Within DFT (PBEsol), beta-Bi2O3 is found to have an atomic volume of 17 Å³ per atom. As measured, it has a volume of 16.88 Å³/atom (diffraction).
Within DFT (PBEsol), MnNiPt6 in I4/mmm is found to have an atomic volume of 14 Å³ per atom.
ordered ZrS0.2Se1.8 in P3m1 (pressurized to 4.5 GPa) was studied in rVV10, where its atomic volume equals 23 Å³ per atom.
Within TM, BaBiN3 in Pm-3m is found to have an atomic volume of 17 Å³ per atom.
Sc2MnCuSi4 in Amm2 (+1.2% biaxial strain in the (001) plane) was studied in BEEF-vdW, where its atomic volume equals 15 Å³ per atom.
Within vdW-DF-cx, Au3PS4 in P-43m is found to have an atomic volume of 21 Å³ per atom.
LuTaO4 in Cmc21 (+1% [001] uniaxial strain) was studied in DFT (PBEsol), where its atomic volume equals 13 Å³ per atom. Experiment gives unstrained LuTaO4 (P2/c) a volume of 11.92 Å³/atom (diffraction).
Fe2PtCu8 in C2/m was studied in DFT (PBEsol), where its atomic volume equals 12 Å³ per atom.
Within r2SCAN meta-GGA, Na2ScRuO6 in P4/mmm (P4/mmm order with 33% unlike pairs) is found to have an atomic volume of 12 Å³ per atom.
Within DFT (PBEsol), KAlSiO4 in I-4 ((001)-plane biaxial strain: -1%) is found to have an atomic volume of 15 Å³ per atom. Measurements on unstrained KAlSiO4 (P63) find a volume of 14.35 Å³/atom (diffraction).
Ti3Nb3Pb2 in R32 was studied in MS0, where its atomic volume equals 19 Å³ per atom.
CTe2 in P42/mnm was studied in optB88-vdW, where its atomic volume equals 37 Å³ per atom.